Simulation summary

Crystal  Space group  Case  Functional  Remark  Result  measured
trigonal WSSe  P-3m1  nanosheet, N = 2 layers  HSE06 hybrid DFT  -  calculated band gap 1.63 eV  WSSe (P3m1): optical gap = 1.9 eV (film, 1 layer, 0 K, photoluminescence)
(010)-oriented monoclinic RbBSe<sub>3</sub> surface  P2<sub>1</sub>/c  d<sub>slab</sub> = 6.1 Å  MS2  -  ionization potential 4.00 eV  -
TiCrC2  R-3m  -  DFT (PBEsol)  -  lowest optical phonon at the zone centre (negative if imaginary) 181.1 cm⁻¹  -
monoclinic Na<sub>2</sub>LiN<sub>3</sub>O<sub>6</sub>  Cm  neutral nitrogen vacancy (2-fold site), relative to the pure elements, supercell of 24 atoms  DFT (PBEsol)  -  defect formation energy 1.46 eV  -
triclinic MnSb<sub>2</sub>Se<sub>4</sub>  P-1  neutral antimony interstitial, 28-atom supercell  rVV10  not the ground state  net spin moment of the cell 19 μB; largest spin moment on one atom 4.130 μB  -
1T-hafnium diselenide  P-3m1  nanosheet, 1-layer  PBE+D3(BJ)  -  ionization potential 5.47 eV  -
tetragonal Pt<sub>2</sub>CuAl  P4/mmm  -  DFT-LDA  -  density of states within about 0.4 eV of the Fermi level 0.206 states/eV per atom  -
BiSbTe3  -  sheet  DFT (PBE)  -  calculated widest gap near the Fermi level 0.777 eV; calculated gap between filled and empty levels 0.777 eV  -